When GaAlCO (P3m1) (+1.2% uniaxial strain along [0001]) is calculated with DFT (PBEsol), the volume is 11.8 Å³ per atom. When AlInO3 (#155) (ordered, space group R32, 12% unlike pairs) is calculated with DFT (PBE), the volume is 11.0 Å³ per atom. When ordered AlP0.5As0.5 (#115) is calculated with RPBE, the volume is 22.8 Å³ per atom. We ran MACE-MPA-0 (machine-learned potential) on fluorite-type cobalt disilicide (#225) and found that its volume is 13.0 Å³ per atom. In the lab, it shows a volume of 12.87 Å³/atom (diffraction). We ran DFT (PBE) on EuGe2Ir2 (#139) and found that its volume is 18.6 Å³ per atom. We ran r2SCAN+D3(BJ) on AsGaInN (#8) and found that its volume is 18.4 Å³ per atom. We ran PBE+D3(BJ) on CdPtF6 (R-3m) and found that its volume is 15.1 Å³ per atom. When CdPtF6 (R-3) is measured, the volume is 13.82 Å³/atom (diffraction). When SnPb2S3 (Immm) is calculated with PET-MAD-S 1.6 (machine-learned potential), the volume is 26.1 Å³ per atom. When rock-salt cesium fluoride (at a pressure of 4 GPa) is calculated with r2SCAN+rVV10, the volume is 23.8 Å³ per atom. Experimentally, CsF (Fm-3m) at ambient pressure has a volume of 27.11 Å³/atom (diffraction). We ran PET-OMat-S (machine-learned potential) on C2Ta2Ti (#166) and found that its volume is 12.5 Å³ per atom. We ran PET-MAD-S 1.6 (machine-learned potential) on LaB6 (lanthanum hexaboride) (#221) (at a pressure of 10 GPa) and found that its volume is 9.7 Å³ per atom. Experimentally, LaB6 (Pm-3m) at ambient pressure has a volume of 10.26 Å³/atom (diffraction). When Br4Cd3F2 (#139) is calculated with DFT (PBE), the volume is 31.5 Å³ per atom. We ran SevenNet-l3i5 (machine-learned potential) on GaLiOTe (#156) and found that its volume is 19.9 Å³ per atom. We ran DFT (PBEsol) on Cu2O4Zn (#141) and found that its volume is 10.9 Å³ per atom. When O6PbSc2Sr (#123) (at a pressure of 6 GPa) is calculated with PW91, the volume is 13.6 Å³ per atom. When Ge2BiSbTeSe4 (Cm) is calculated with DFT (PBE), the volume is 29.5 Å³ per atom. We ran PBE+D3 on Ga4SSe2Te (#156) and found that its volume is 25.8 Å³ per atom. When Co2Fe2Ni3Pt (#99) (-3% uniaxial strain parallel to [001]) is calculated with MACE-MPA-0 (machine-learned potential), the volume is 11.8 Å³ per atom. When CrFePtNi (Pmm2) (+0.75% biaxial strain in the (100) plane) is calculated with DFT (PBEsol), the volume is 12.3 Å³ per atom. When Mo3Ni (Pm-3m) is calculated with DFT (PBEsol), the volume is 14.0 Å³ per atom. We ran PET-OMat-S (machine-learned potential) on AuCrTe2 (#164) and found that its volume is 23.7 Å³ per atom. When Cs2SnClI5 (I4mm) (at 2 GPa) is calculated with PW91, the volume is 38.5 Å³ per atom. We ran DFT-LDA on AuCuSn2 (#148) ((0001)-plane biaxial strain: +2%) and found that its volume is 20.4 Å³ per atom. When trigonal selenium ((0001)-plane biaxial strain: +1%) is calculated with vdW-DF-cx, the volume is 25.7 Å³ per atom. In experiments on unstrained Se (P3121), the volume is 27.26 Å³/atom (diffraction). We ran DFT (PBEsol) on wurtzite indium antimonide and found that its volume is 34.6 Å³ per atom. Measurements on InSb (F-43m) find a volume of 33.85 Å³/atom (diffraction). We ran r2SCAN meta-GGA on Mg2Pb2SeTe3 (Fmm2) and found that its volume is 38.1 Å³ per atom. We ran DFT (PBEsol) on Ge3N4 (P31c) (-2% biaxial strain in the (0001) plane) and found that its volume is 12.1 Å³ per atom. We ran DFT (PBE) on LiNiTm (#189) and found that its volume is 17.6 Å³ per atom. When ordered In0.8Al0.2As (#82) is calculated with PW91, the volume is 28.6 Å³ per atom. When BiFe2O6Sc (#146) is calculated with RPBE, the volume is 12.3 Å³ per atom. When C2SiTaV2 (#156) is calculated with DFT (PBEsol), the volume is 11.2 Å³ per atom. We ran PBEsol+U on MgWO4 (magnesium tungstate) (#63) and found that its volume is 13.3 Å³ per atom. When MgWO4 (P2/c) is measured, the volume is 10.98 Å³/atom (diffraction).